Computed values

Q: What does DFT (r2SCAN) give for La3MgO [Pm-3m]?
A: The compression modulus is 58 GPa.

Q: What does r2SCAN+rVV10 give for ScNi4In [F-43m]?
A: The compression modulus is 170 GPa.

Q: What does r2SCAN+U give for Ca2MnSbO6 [P21/m]?
A: The compression modulus is 152 GPa.

Q: What does r2SCAN+U give for MnV2O5 [Cmcm]?
A: The compression modulus is 106 GPa.

Q: What does DFT (r2SCAN) give for Ruddlesden-Popper Sr3Fe2O6?
A: The compression modulus is 120 GPa.

Q: What does r2SCAN+U give for GdCuO3 [R-3c]?
A: The compression modulus is 186 GPa.

Q: What does DFT (r2SCAN) give for CaMg4Zn2 [P42/mnm]?
A: The compression modulus is 42 GPa.

Q: What does r2SCAN+rVV10 give for InSn2Te3 [P-3m1]?
A: The compression modulus is 47 GPa.

Task: estimate the r2SCAN+rVV10 result for GaSi2As [I-42d].
Answer: compression modulus 79 GPa

Task: estimate the DFT (r2SCAN) result for Mn5Co6Si [Immm].
Answer: compression modulus 215 GPa

Q: What does DFT-PBEsol give for CaAuGa [Pnma]?
A: The compression modulus is 73 GPa.

Task: estimate the r2SCAN+rVV10 result for Sr5Nb4O15 [P-3c1].
Answer: compression modulus 136 GPa

Q: What does DFT (r2SCAN) give for W5N6 [P6_3/mcm]?
A: The compression modulus is 331 GPa.

Task: estimate the DFT (r2SCAN) result for Mg3Ni2O4(O2) [C2/m].
Answer: compression modulus 169 GPa

Task: estimate the DFT (r2SCAN) result for SmFe2Ge2 [I4/mmm].
Answer: compression modulus 111 GPa

Task: estimate the DFT (r2SCAN) result for Sc3Si2 [P4/mbm].
Answer: compression modulus 95 GPa

Task: estimate the r2SCAN+rVV10 result for Pb4SnTeS4 [R3m].
Answer: compression modulus 55 GPa

Q: What does DFT (r2SCAN) give for Pr4Mg5Ge6 [Cmc21]?
A: The compression modulus is 63 GPa.

Q: What does DFT (r2SCAN) give for Fe4CoAl5 [P4/mmm]?
A: The compression modulus is 144 GPa.

Q: What does DFT (r2SCAN) give for SmMoO4Cl [C2/m]?
A: The compression modulus is 75 GPa.

Q: What does DFT (r2SCAN) give for BaCrTeO6 [C2]?
A: The compression modulus is 99 GPa.

Q: What does DFT (r2SCAN) give for ordered Ba0.25Sr0.75O [Cmmm]?
A: The compression modulus is 88 GPa.

Task: estimate the r2SCAN+U+rVV10 result for La3FeO6 [Cmc2_1].
Answer: compression modulus 128 GPa

Task: estimate the DFT (r2SCAN) result for Be2TeS [I-42d].
Answer: compression modulus 75 GPa

Task: estimate the DFT-PBEsol result for Y2Ge5 [Pmmn].
Answer: compression modulus 82 GPa

Task: estimate the DFT (r2SCAN) result for Ga2BiAs [I-42d].
Answer: compression modulus 55 GPa

Q: What does r2SCAN+rVV10 give for SmInS3 [Pnma]?
A: The compression modulus is 89 GPa.

Task: estimate the DFT (r2SCAN) result for ScVO4 [Cmcm].
Answer: compression modulus 91 GPa
As measured, ScVO4 (zircon, I41/amd) has a bulk modulus of 178 GPa (300 K, high-pressure powder XRD).

Q: What does DFT (r2SCAN) give for Ag2MnSiSe4 [Pmn2_1]?
A: The compression modulus is 51 GPa.

Q: What does r2SCAN+rVV10 give for Zr4AsTe5 [C2/m]?
A: The compression modulus is 57 GPa.

Task: estimate the DFT (r2SCAN) result for NbIrSi [Pnma].
Answer: compression modulus 262 GPa

Task: estimate the DFT (r2SCAN) result for Sc5ZrN4 [C2/m].
Answer: compression modulus 150 GPa